Calculated properties

Crystal & Symmetry & Method & Result & experiment \\
\hline
Ba2YGaTe5 (barium yttrium gallium telluride) & Cmc2_1 & r2SCAN meta-GGA & a-axis lattice constant 4.493 Å; cell parameter along the b axis 20.487 Å; c 14.293 Å & a = 4.441, b = 20.035, c = 14.053 Å (153 K, diffraction, on the paper's own axes) \\
D03 Fe3Ga & Fm-3m & r2SCAN meta-GGA & a-axis lattice constant 5.789 Å & a = 5.812 Å \\
AlB2-type yttrium disilicide & - & r2SCAN+D4 & a-axis lattice constant 4.053 Å; c 3.982 Å & a = 3.83, c = 4.14 Å (diffraction) \\
akimotoite (MgSiO3) & R-3 & BLYP & a-axis lattice constant 4.809 Å; c 13.806 Å & a = 4.728, c = 13.559 Å (ilmenite type) \\
HfAu intermetallic & P4/nmm & PBE0 & a-axis lattice constant 3.486 Å; c 6.388 Å & a = 3.46 Å (TiCu type (B11)) \\
B1 cesium hydride & - & PBE0 & a-axis lattice constant 6.397 Å & a = 6.388 Å (rocksalt) \\
CrCl2 & Pnnm & DFT-LDA & a-axis lattice constant 5.677 Å; cell parameter along the b axis 6.069 Å; c 3.349 Å & a = 5.957, b = 6.621, c = 3.48 Å (diffraction, on the paper's own axes) \\
Ba5(BO3)3F & Pnma & rev-vdW-DF2 & a-axis lattice constant 7.593 Å; cell parameter along the b axis 14.784 Å; c 10.302 Å & a = 7.608, b = 14.83, c = 10.287 Å (293 K, diffraction, on the paper's own axes) \\
KB3O5 & P21/c & r2SCAN meta-GGA & a-axis lattice constant 9.305 Å; cell parameter along the b axis 6.645 Å; c 21.099 Å; beta 94.43 deg & - \\
B1 yttrium monosulfide & - & rVV10 & a-axis lattice constant 5.571 Å & a = 5.47 Å (NaCl type, at 1:1 composition, vacancies on both sublattices) \\
EuCdGeS4 & Ama2 & AM05 & a-axis lattice constant 10.128 Å; cell parameter along the b axis 10.029 Å; c 6.403 Å & - \\
hexagonal YMO & P6_3cm & r2SCANh & a-axis lattice constant 6.114 Å; c 11.407 Å & a = 6.14, c = 11.4 Å (hexagonal) \\
Sn4As3 (tin arsenide) & R-3m & AM05 & a-axis lattice constant 4.080 Å; c 35.889 Å & a = 4.087, c = 36.045 Å (X-ray diffraction) \\
Tl2Cu2SnS4 (thallium copper tin sulfide) & Ibam & DFT (PBEsol) & a-axis lattice constant 5.207 Å; cell parameter along the b axis 11.323 Å; c 13.379 Å & a = 5.379, b = 11.268, c = 13.413 Å (175 K, diffraction, on the paper's own axes) \\
InSb2S4Cl & C2/m & HSE06 hybrid DFT & a-axis lattice constant 20.495 Å; cell parameter along the b axis 3.847 Å; c 12.001 Å; beta 120.04 deg & a = 19.877, b = 3.852, c = 11.484 Å (293 K, X-ray diffraction, on the paper's own axes) \\
Sr4V2O4(Se2O5)(SeO3)4 & Fdd2 & r2SCAN+D3 & a-axis lattice constant 12.119 Å; cell parameter along the b axis 24.995 Å; c 12.734 Å & a = 12.158, b = 25.161, c = 12.859 Å (296 K, diffraction, on the paper's own axes) \\